Simulation summary

Pt_Au in rhombohedral Ca4AuAg2In (R-3m) (1 out of 4) was studied in HSE06, where its density of states within about 0.4 eV of the Fermi energy equals 0.456 states/eV per atom.
monoclinic ordered Rb0.5Na0.5PbSb0.5As0.5 (Cm) was studied in r2SCAN (remark: doubtful), where its me* equals 0.29 m_e.
Within r2SCAN+rVV10, orthorhombic TiCuAl (Amm2) is found to have a density of states within about 0.4 eV of the Fermi energy of 0.513 states/eV per atom, a spin polarization ratio near the Fermi energy of -3.25 % and a largest local spin magnetic moment μ_spin of 1.194 Bohr magnetons.
Va_N^{×} in monoclinic Zr4BN2 (P2_1/m) (28-atom supercell, elemental reference states) was studied in PBEsol (remark: doubtful: it relaxed to a cell whose proportions differ from the given one's by over 8%), where its ΔEf equals 4.26 eV.
Within r2SCAN, the (110) surface of HfIrCuAl (F-43m) (11.0 Å film) is found to have a surface energy of 1.80 J m-2.
Within r2SCAN+rVV10, Pb_Ag (site 3 of 3) in triclinic Ag3Cu3P2S8 (P1) (1 out of 6) (remark: doubtful) is found to have a calculated widest DOS gap near the Fermi level EF of 0.488 eV. When undoped Ag1.5Cu1.5PS4 (alloy, Pmn21) is measured, the band gap is 2.37 eV (diffuse reflectance).
Ni_Al in C11b Cr2Al (I4/mmm) (20% Ni substitution) was studied in r2SCAN, where its density of states within about 0.4 eV of the Fermi energy equals 0.801 states/eV per atom.
A (111) surface slab of VPd3 (roughly 11 Å in thickness, outermost Pd sites occupied by Pt) was studied in HSE06, where its calculated E_gap equals 0.00 eV.
Within r2SCAN, Fe6SiGe2 (P-62m) is found to have a S-wave velocity of the polycrystalline material of 2.938 km s⁻¹ and a θD from the mean sound velocity of 426.6 K.
Within PBEsol, RbAuZnS2 (C2/m) is found to have a calculated widest DOS gap near the Fermi level EF of 1.659 eV and a calculated E_LUMO − E_HOMO of 1.659 eV.
Within HSE06, Cu substituting for Ag (10-fold site) in Ba5Ag3 (Fmmm) (1 in 12) is found to have a ΔE_sub of 0.70 eV.
Within r2SCAN+SOC, Va_Ba^{×} (10-fold site) in orthorhombic Ba2As (Pnma) (As-rich case, periodic cell with 24 atoms) (remark: doubtful: it includes the strain energy of another functional's geometry) is found to have a ΔEf of -1.48 eV.
tetragonal HfTa2Ge2 (P4/mbm) was studied in optB88-vdW (remark: doubtful: it includes the strain energy of another functional's geometry), where its heat of formation equals -0.31 eV per atom.
Ni_Pd (4-fold site) in orthorhombic Sr2Pd3ZnSi4 (C222) (1 out of 9) was studied in BEEF-vdW (remark: doubtful: it includes the strain energy of another functional's geometry), where its ΔE_sub equals 0.57 eV.
Within MS-B86bl, an orthorhombic Ta5Sn(010) slab (Cmmm) (6.8 Å thick film) is found to have an electron work function of 4.89 eV.
Within r2SCAN, Cd_Zn (next to 4 Se) in tetragonal ordered ZnS0.25Se0.75 (P-4m2) (1 out of 16) is found to have a ΔE_sub of 0.35 eV.
trigonal Mn6BGe2 (P31m) was studied in r2SCAN, where its a-axis lattice constant equals 6.466 Å and its cell parameter along the c axis equals 3.177 Å.
Within PBEsol, Va_Ga^{×} in tetragonal Fe2NiGa (P4/mmm) (simulation box of 32 atoms) is found to have a density of states within about 0.4 eV of the Fermi energy of 0.846 states/eV per atom, a spin polarization ratio near the Fermi energy of -46.38 %, a total spin magnetic moment of the cell of 40.74 Bohr magnetons and a largest local spin magnetic moment μ_spin of 2.478 Bohr magnetons.
Within HSE06, a monoclinic CaAgGe2(010) slab (P2_1/m) (6.4 Å thick film) (remark: doubtful) is found to have an electron work function of 3.56 eV.
Within HISS+SOC, trigonal Cs2PbF6 (P-3m1) is found to have a me* of 0.97 m_e.
a monoclinic YHf2Zr3N6(100) slab (C2/m) (20.6 Å thick film) was studied in HISS (remark: doubtful: it includes the strain energy of another functional's geometry), where its surface energy equals 1.76 J m-2.
Within HISS, an orthorhombic Zr2TaGe6(001) slab (C222) (13.9 Å thick film) is found to have a density of states within about 0.2 eV of the Fermi energy of 0.372 states/eV per atom.
an orthorhombic Ag2CuAl4(010) slab (Imm2) (5.8 Å thick film) was studied in r2SCAN (remark: doubtful: the cell's symmetry or starting geometry may have kept it from a lower structure), where its density of states within about 0.2 eV of the Fermi energy equals 0.387 states/eV per atom.
Within PBEsol, orthorhombic Zr4RuRh3 (Amm2) is found to have an atomic volume of 17.5 Å3/atom.
a monoclinic AgAl(100) slab (C2/m) (4.1 Å thick film) was studied in r2SCAN+D3(BJ)+SOC (remark: doubtful: it includes the strain energy of another functional's geometry), where its surface energy equals 1.38 J m-2.
RuPt2CuAl8 (P422) was studied in HSE06 (remark: doubtful: the cells may differ in a second way, such as a distortion that only some of them made, so their differences needn't come from the stated change), where its density of states within about 0.4 eV of the Fermi energy equals 0.361 states/eV per atom.
Within HISS, Zr_Hf (14-fold site) in tetragonal Hf5Fe2Au (I4/mcm) (1 out of 20) is found to have a density of states within about 0.4 eV of the Fermi energy of 0.551 states/eV per atom.
Within PBEsol, Va_Si^{×} (site 3 of 3) in tetragonal La2Pd3InSi4 (P-4m2) (30-atom supercell, elemental reference states) is found to have a ΔEf of 1.50 eV.
a rhombohedral CoAuSn6(11-20) slab (R-3) (12.6 Å thick film) was studied in PBEsol, where its density of states within about 0.2 eV of the Fermi energy equals 0.524 states/eV per atom.
Within HSE06, an orthorhombic Zn2CdTe3(100) slab (Cmc2_1) (6.6 Å thick film) is found to have a VBM depth below vacuum of 6.10 eV.
monoclinic Ag8Hg4Ge4PS15 (Cm) was studied in r2SCAN+D3(BJ), where its calculated E_LUMO − E_HOMO equals 0.000 eV.
Within LDA, tau-MnAl (P4/mmm) is found to have a density of states within about 0.4 eV of the Fermi energy of 0.655 states/eV per atom, a spin polarization ratio near the Fermi energy of -33.12 % and a largest local spin magnetic moment μ_spin of 2.403 Bohr magnetons. Experiment gives MnAl (τ, P4/mmm) an ordered moment of 1.94 μB (for Mn).